Computed values

PBE+U predicts that the (11-20) facet of Be3ZnS2Se2 (space group R3m) (7.2 Å thin film) (remark: doubtful: it includes the strain energy of another functional's geometry) has a surface energy σ of 0.30 J/m2.

PBE predicts that Ta3MoGe4Si4 (space group I4mm) (remark: doubtful) has a formation energy referenced to the I4mm phases of TaGeSi and MoGeSi of 2.921 meV atom⁻¹.

revTPSS gives a (110) film of AlAs (about 14 Å thick) an EA of 4.50 eV.

PBE gives a neutral Mo vacancy in MoWO6 (space group P4mm) (32-atom cell) a mean outward relaxation of the nearest neighbours around the defect of -0.134 Å and a max. displacement of host atoms of 0.876 Å.

PBE+D3(BJ) gives a free-standing 2D crystal of BiSbSe2Te (space group P2/m) (layer count 1) a harmonic mean of the directional hole effective masses of 0.453 m_e.

PBE0@PBE gives the (110) facet of beta-cristobalite silica (space group I-42d) (10.7 Å thin film) a calculated direct gap E_g,dir of 6.346 eV. As measured, bulk SiO2 (P42/mnm) has an optical gap of 8.75 eV (single crystal, 290 K, optical absorption threshold).

PBE gives the (110) facet of Be3ZnO4 (space group Amm2) (5.1 Å thin film) (remark: doubtful: it includes the strain energy of another functional's geometry) a surface energy σ of 1.49 J/m2.

PBE predicts that the (11-20) surface of Si2CGe (space group P3m1) (5.1 Å film) has a density of states N(E) averaged over approximately E_F ± 0.2 eV of 0.458 states/eV per atom.

PBE predicts that the (10-10) surface of La3ScIn2 (space group P-3m1) (14.4 Å film) has an E_vac − E_F of 3.25 eV.

LDA gives the (0001) facet of Mn3Ir (space group P63/mmc) (4.0 Å thin film) (remark: doubtful) an E_vac − E_F of 5.07 eV.

PBE predicts that a tin-on-aluminum substitution (Sn_Al) in BaAlGe (space group P-6m2) (+2.25% biaxial strain in the (0001) plane (indexed on the ordered cell), 1 in 8) has a lattice constant a of 4.482 Å, a unit cell dimension c of 5.117 Å, an average distance from the impurity site to the 3 nearest atoms of 2.745 Å and a relative variation of the volume per atom of 0.163 %.

SCC-DFTB (tight binding) gives the (0001) surface of hcp Ag (space group P63/mmc) (14.4 Å film) a surface energy σ of 1.06 J/m2. In the lab, Ag (Fm-3m) shows a mean surface energy of 1.14 J/m² (crystal-vapor).

PBE gives the (001) facet of iron (space group Fd-3m) (7.7 Å thin film) a net magnetic moment μ of 2.52 μ_B/atom.

PET-OMat-S (machine-learned potential) gives a nitrogen-on-sulfur substitution (N_S) (next to 4 Y) in KY2CuS4 (space group Cmcm) (on 1 of 16 sublattice sites) a substitutional energy of 3.21 eV.

HSE06 predicts that a rhodium-on-chromium substitution (Rh_Cr) in AuCr2GaO4 (space group C2/m) (-1% biaxial strain in the (001) plane (indexed on the ordered cell), 25% Rh doping) (remark: not the ground state) has a net spin magnetic moment per cell of 8.629 μB and a maximum local spin moment of 2.414 μB.

MS2 gives a free-standing 2D crystal of 2H-WSSe (space group P63mc) (layer count 1) (remark: doubtful: it includes the strain energy of another functional's geometry) a formation energy of -0.70 eV atom⁻¹.